First-principles data

[MACE-MPA-0 (machine-learned potential)] Ca2CuO3 (Immm), at 15 GPa: volume per atom = 11.6 Å³ per atom [measured: Ca2CuO3 (Immm) at ambient pressure: volume 12.56 Å³/atom (diffraction)]
[MACE-MPA-0 (machine-learned potential)] B2 RuAl (Pm3̄m, no. 221), (110) plane strained biaxially by -0.8%: volume per atom = 13.5 Å³ per atom [measured: unstrained RuAl (Pm-3m): volume 13.39 Å³/atom (diffraction)]
[GGA-PBEsol] CdTiTeO6 (P-31m): volume per atom = 12.9 Å³ per atom
[HSE12] CaLaCo₂Si₄ (Amm2, no. 38): volume per atom = 17.1 Å³ per atom
[r2SCAN+D3(BJ)-ATM] C₃H₉ClSn (P2₁/m, no. 11): volume per atom = 11.7 Å³ per atom
[TM] MgHgPb₂As₄ (I4̄, no. 82), (001) plane strained biaxially by -0.5%: volume per atom = 29.1 Å³ per atom
[SevenNet-l3i5 (machine-learned potential)] HfMnRhFe (F4̄3m, no. 216): volume per atom = 14.9 Å³ per atom
[GGA-PBEsol] Ir₃Ag₂Cu₂ (I4mm, no. 107): volume per atom = 14.1 Å³ per atom
[HSE] Mg₄Cd₂STe₅ (P3m1, no. 156): volume per atom = 25.3 Å³ per atom
[SevenNet-l3i5 (machine-learned potential)] Cd₂HgTe₃ (I4/mmm, no. 139): volume per atom = 29.1 Å³ per atom
[r²SCAN] Hf₆NiPt (Pm3̄, no. 200): volume per atom = 19.1 Å³ per atom
[HSE06+D3] C₂H₆Zn (P2₁/c, no. 14) (remark: doubtful: two programs disagree under rVV10): volume per atom = 10.0 Å³ per atom
[r²SCAN] Ni₆ZnIn (P6̄m2, no. 187), antiferromagnetic order between adjacent (0001) planes: volume per atom = 11.9 Å³ per atom
[r²SCAN] Re₃Si (Fm3̄m, no. 225): volume per atom = 14.0 Å³ per atom
[GGA-PBEsol] WTaMoCo₅ (Cm, no. 8): volume per atom = 12.1 Å³ per atom
[HSE] Rb₂GeBr₂I₂ (I4/mmm, no. 139), (001) plane strained biaxially by +2%: volume per atom = 41.7 Å³ per atom
[SevenNet-l3i5 (machine-learned potential)] PtPd₂Zn₆ (C2/m, no. 12), (001) plane strained biaxially by -0.75%: volume per atom = 14.6 Å³ per atom
[AM05] La₂Rh₄PtBi₃ (P4̄m2, no. 115): volume per atom = 21.5 Å³ per atom
[vdW-DF2] magnesite (MgCO₃) (R3̄c, no. 167): volume per atom = 9.9 Å³ per atom [measured: volume 9.31 Å³/atom (diffraction)]
[MACE-MPA-0 (machine-learned potential)] RbAuF₄ (P4/mmm, no. 123): volume per atom = 19.9 Å³ per atom [measured: RbAuF4 (I4/mcm): volume 18.86 Å³/atom (diffraction)]
[PET-OMat-S (machine-learned potential)] AgCr4MnSe8 (F-43m), -0.8% biaxial strain in the (001) plane: volume per atom = 21.6 Å³ per atom
[rev-vdW-DF2] TeP₂ (P3̄m1, no. 164), P = 1 GPa: volume per atom = 20.8 Å³ per atom
[GGA-PBEsol] InSb (Cmcm), +2% biaxial strain in the (100) plane: volume per atom = 28.0 Å³ per atom [measured: unstrained InSb (F-43m): volume 33.85 Å³/atom (diffraction)]
[GGA-PBEsol] Hg2TeS (P4/mmm): volume per atom = 24.0 Å³ per atom